Calculated properties

Q: What does GLLB-SC give for trigonal B₆NP₄As (No. 156)?
A: The computed E_g^dir is 0.562 eV.

Q: What does DFT-PBEsol give for orthorhombic VLaSrO₄ (No. 63)?
A: The average volume per atom is 13.1 Å³ per atom.

As measured, unstrained RuZrSi (P-62m) has a volume of 15.78 Å³/atom (diffraction).
Task: estimate the DFT (r2SCAN) result for orthorhombic RuZrSi (No. 62) (-2.4% uniaxial strain along [001]).
Answer: average volume per atom 16.1 Å³ per atom

Task: estimate the LDA+SOC result for spinel nickel germanate.
Answer: computed band gap 0.33 eV

Task: estimate the DFT (r2SCAN) result for Nb6Mo5Pt (Immm).
Answer: ΔH_f -0.24 eV atom⁻¹

Task: estimate the SevenNet-l3i5 (machine-learned potential) result for K2PbCd2Te4 (C2/m) (-2% uniaxial strain along [100]).
Answer: average volume per atom 36.8 Å³ per atom

Task: estimate the hybrid DFT (HSE06) result for rhombohedral Al₃In₄P₅As₂ (No. 160) (+3% uniaxial strain along [11-20], other dimensions held).
Answer: avg. NN distance r_NN 2.466 Å, smallest first-neighbour distance of arsenic 2.456 Å and longest As–neighbour distance in the first coordination sphere 2.656 Å

Task: estimate the PBEsol+D3 result for trigonal In₃PAs₂ (No. 164).
Answer: average volume per atom 21.3 Å³ per atom

Task: estimate the DFT (r2SCAN) result for cubic RuScCs₂O₆ (No. 225).
Answer: average volume per atom 14.0 Å³ per atom

Q: What does TASK give for CaPb2Te3 (Immm)?
A: The directional harmonic mean hole mass ⟨1/m_h*⟩⁻¹ is 0.202 m_e.

Task: estimate the DFT (r2SCAN) result for BaAl2SnO6 (P4/mmm) (at 4 GPa).
Answer: average volume per atom 10.4 Å³ per atom

Task: estimate the MACE-MPA-0 (machine-learned potential) result for tetragonal Ga₇Fe₅ (No. 107).
Answer: elastic tensor component C44 54.33 GPa, Poisson's ratio ν_H in the Hill approximation 0.303, longitudinal sound velocity v_l (polycrystalline) 4.694 km s⁻¹, transverse wave speed c_T in a polycrystalline solid 2.494 km s⁻¹ and elastic Debye temperature θ_D 333.7 K

Q: What does DFT-PBEsol give for orthorhombic Cs₄Ag₂AsBi (No. 38)?
A: The ΔH_f is -0.35 eV atom⁻¹.

Q: What does SevenNet-l3i5 (machine-learned potential) give for tetragonal ordered HgSe₀.₂Te₀.₈ (No. 119)?
A: The bulk modulus K is 35 GPa.

Task: estimate the DFT (LDA) result for monoclinic BaO₄ (No. 10) (remark: without LO-TO splitting).
Answer: highest phonon wavenumber at q = 0 (without LO–TO splitting) 1215 1/cm

Q: What does DFT (r2SCAN) give for orthorhombic Cr₂TaTiN₄ (No. 25) (at 4.5 GPa) (remark: doubtful: two programs disagree under PBEsol)?
A: The absorption index k at 589 nm is 2.503 and the absorption index k at 193 nm is 1.608.